Calculated properties

gray selenium (Se) / PET-OMAD-S+D3(BJ) (machine-learned potential) (remark: without LO-TO splitting) / highest zone-center phonon frequency 219 cm⁻¹ [lab value: highest zone-centre phonon = 237 cm⁻¹ (Raman-active A1 mode)]
LiAuS2 in Pnnm, No. 58 / DFT (PBEsol) / transverse speed of sound in a polycrystal 1.340 km/s / elastic Debye temperature 169.3 K
Hf3N2S3 in P-62m, No. 189 / PET-OMAD-S (machine-learned potential) (remark: without LO-TO splitting) / highest zone-center phonon frequency 462 cm⁻¹
W4SeS7 in R3m, -0.5% biaxial strain in the (0001) plane / PBE+D3(BJ) / lattice constant a 6.312 Å / lattice constant c 18.34 Å / density 8.177 g/cm³ / mean distance to the nearest neighbour 2.415 Å / shortest distance from W to its first shell of neighbours 2.404 Å / longest distance from W to its first shell of neighbours 2.528 Å
Tl6VNbO8 in Amm2, No. 38 / WC / calculated band gap 1.87 eV
ordered Sn0.2Si0.8C in I-4, No. 82 / GFN1-xTB (tight binding) (remark: doubtful) / mean electron effective mass 0.44 electron masses
InB3N4 in Imm2, at 3 GPa / rVV10 / lattice constant a 2.678 Å / lattice constant b 11.89 Å / lattice constant c 5.722 Å / density 3.705 g/cm³ / mean distance to the nearest neighbour 1.465 Å / mean distance from the In site to its 3 nearest neighbours 2.049 Å
ordered CoAl0.5Ga0.5 in Fm-3m, No. 225 / PET-OMat-S (machine-learned potential) / shear modulus (Hill average) 78.42 GPa / Young's modulus (Hill average) 204.4 GPa / elastic constant C11 226.0 GPa / elastic constant C12 146.6 GPa / elastic constant C44 123.4 GPa / Poisson's ratio (Hill average) 0.303
CrTeO6 in P4mm, No. 99, 20 GPa / DFT (PBEsol) / volume 11.6 Å³ per atom
Pb2Si3C2Ge3 in R3m, No. 160 / SCAN / density of states within about 0.2 eV of the Fermi level 0.196 states/eV per atom
Pd2Te2SeS in P3m1, No. 156, P3m1 ordering, 25% unlike pairs / PBE+D3(BJ) / formation energy -0.30 eV per atom
GeSb2S4 in R3m, No. 160, -0.8% (0001) biaxial strain / rev-vdW-DF2 / calculated smallest direct gap 0.199 eV
Na2Mn2PAs in P4mm, No. 99, (100)-layered antiferromagnetic order / DFT (PBEsol) / net magnetic moment 0.00 μB per atom
TiVW2 in P2/m / PET-OMat-S (machine-learned potential) / formation energy -0.03 eV per atom
Ba2SnTiO6 in P4/mmm, No. 123, uniaxially strained by +1% along [100], zero transverse strain / DFT (PBEsol) / energy relative to the unstrained cell 1.022 meV/atom / uniaxial stress, positive in tension 2.779 GPa
TiN (titanium nitride) / revTPSS / volume 9.5 Å³ per atom [lab value: volume = 9.51 Å³/atom (diffraction)]
ordered inverse spinel magnesium orthotitanate, -3% (001) biaxial strain / DFT-LDA / mean electron effective mass 2.97 electron masses
MoW2S3Se3, 2D sheet / DFT (PBEsol) (remark: doubtful) / ionization potential 5.90 eV
CaSrTi2O6 in P4mm, No. 99 / DFT (PBE) / formation energy -3.14 eV per atom
PbZnTe2 in Pmn21, No. 31 / HSE06@PBE / calculated band gap 0.91 eV
Au2CuSn3 in P-3m1, No. 164, +2% strain applied along the [1-100] axis / r2SCAN meta-GGA / calculated band gap 0.00 eV
full-Heusler Ni2MnSn / PET-OMat-S (machine-learned potential) (remark: without LO-TO splitting) / highest zone-center phonon frequency 214 cm⁻¹
δ-molybdenum mononitride in P63mc, No. 186, +1% (0001) biaxial strain / BLYP (remark: doubtful: the average over energy may be far from the value at the Fermi level itself, and can even change the other way) / density of states within about 0.4 eV of the Fermi level 0.399 states/eV per atom
LaNdO3 in P3m1, No. 156, -0.5% (0001) biaxial strain / DFT (PBE) / largest spin moment on one atom 2.798 μB / energy relative to the unstrained cell 0.661 meV/atom / mean in-plane stress, positive in tension -1.161 GPa
spinel LiTi2O4, -1.5% (001) biaxial strain / MACE-MPA-0 (machine-learned potential) / volume 10.6 Å³ per atom [lab value: unstrained LiTi2O4 (Fd-3m): volume = 10.55 Å³/atom (diffraction)]
LiCuZr4Sb6 in I-42m, No. 121 / DFT (PBEsol) / density of states within about 0.4 eV of the Fermi level 0.558 states/eV per atom
HfLiTeSe in R3m, No. 160, 8 GPa / DFT (PBEsol) / lattice constant a 3.665 Å / lattice constant c 19.61 Å / density 8.561 g/cm³ / mean distance to the nearest neighbour 2.597 Å
Al3InN4 in Pm-3m / r2SCAN meta-GGA (remark: doubtful) / hole mass (harmonic mean over directions) 0.417 m_e
GeSi6C7 in R3m, No. 160, fixed SnSi6C7 cell / DFT (PBE) / mean electron effective mass 0.46 electron masses
Al3P2As in P3m1, +1% uniaxial strain along [0001], other dimensions held / SevenNet-l3i5+D3(BJ) (machine-learned potential) / energy relative to the unstrained cell 1.022 meV/atom / uniaxial stress, positive in tension 1.548 GPa
TiSiO4 in Cmmm, +0.75% biaxial strain in the (001) plane / DFT (PBEsol) (remark: without LO-TO splitting) / highest zone-center phonon frequency 834 cm⁻¹
ordered Sn0.5Si0.5O2 in P321, No. 150 / optB88-vdW / calculated smallest direct gap 2.313 eV